With DFT (r2SCAN), we obtain for Ag2Cu6Ge (Imm2, #44) an electronic density of states near the Fermi level (within about 0.4 eV) of 0.281 states/eV per atom, a frequency of the highest optical mode at Γ in the computed cell of 208.8 cm⁻¹ and an alloy formation enthalpy from the I4/mmm parent compounds Cu8Ge and Ag8Ge of 82.84 meV per atom.
With DFT (r2SCAN), we obtain for 6H-SiC (P63mc) (+3% biaxial strain in the (11-20) plane) (remark: without LO-TO splitting) a highest optical phonon frequency at Γ of 889 cm⁻¹. Measurements on unstrained SiC (3C (zinc blende), F-43m) find a highest zone-centre phonon of 797.5 cm⁻¹ (292 K, FTIR reflectance).
Calculations on VGaO4 (Cmcm, #63) with PET-MAD-S 1.6+D3(BJ) (machine-learned potential) yield a shear modulus (VRH average) of 62.90 GPa, an isotropic Young's modulus in the Voigt–Reuss–Hill (VRH) scheme of 158.7 GPa, a Poisson's ratio (Hill) of 0.261, a longitudinal wave velocity of the polycrystalline aggregate of 6.580 km s⁻¹, a S-wave velocity of the polycrystalline material of 3.740 km s⁻¹ and an elastic Debye temperature θD of 550.6 K.
Calculations on Zn4LaCa (F-43m, #216) with N12 yield a mean atomic volume of 20.3 A^3/atom.
Calculations on MnRb2I4 (I4/mmm, #139) (-2.25% (001) biaxial strain) with DFT-PBEsol yield a calculated Eg of 1.67 eV.
With HISS, we obtain for MgYCuZn (F-43m) (on the lattice of MgScCuZn) a calculated Eg of 0.00 eV.
With DFT (LDA), we obtain for FrNa2AsTe4 (I-42m) (remark: without LO-TO splitting) a highest optical phonon frequency at Γ of 232 cm⁻¹.
With r2SCAN+D3(BJ), we obtain for 3R-WS2 (under uniaxial strain of -2.4% in the [1-100] direction) (remark: without LO-TO splitting) a highest optical phonon frequency at Γ of 444 cm⁻¹. Experimentally, unstrained WS2 (P63/mmc) has a highest zone-centre phonon of 438.3 cm⁻¹ (powder, 300 K, infrared reflectance).
With DFT (r2SCAN), we obtain for Li2MgCl4 (Cmmm) a frequency of the highest optical mode at Γ in the computed cell of 384.4 cm⁻¹.
Calculations on orthorhombic PtSi with vdW-DF-C09 yield an electronic density of states near the Fermi level (within about 0.2 eV) of 0.241 states/eV per atom.
Calculations on AgMgTi4Zr6 (I4/mmm, #139) with PET-MAD-S 1.6 (machine-learned potential) (remark: doubtful: it relaxed to a cell whose proportions differ from the given one's by over 8%) yield a heat of formation of 0.03 eV/atom.
Calculations on CuIrCa2N2 (Pmmm, #47) with DFT-PBEsol yield an elastic Debye temperature θD of 395.0 K.
Calculations on TaCsOBr2Cl2 (C2, #5) with DFT (r2SCAN) yield a frequency of the highest optical mode at Γ in the computed cell of 632.4 cm⁻¹ and an alloy formation enthalpy from the C2 parent compounds CsTaOCl4 and CsTaOBr4 of -6.301 meV per atom.
With PET-OMAD-S (machine-learned potential), we obtain for Al4GaAsSb4 (R3m, #160) a lowest ω_opt(Γ) (< 0 if imaginary) of 37.65 cm⁻¹.
Calculations on ordered Sn0.5Ge2.5C (R3m, #160) (+1.5% (0001) biaxial strain) with GFN1-xTB (tight binding) yield an electronic density of states near the Fermi level (within about 0.2 eV) of 0.159 states/eV per atom, a strain-induced change in total energy of 3.622 meV per atom and a mean biaxial stress (tension positive) of 1.721 GPa.
With PET-MAD-S 1.6 (machine-learned potential), we obtain for V3Si2 (P4/mbm, #127) (remark: without LO-TO splitting) a highest optical phonon frequency at Γ of 522 cm⁻¹.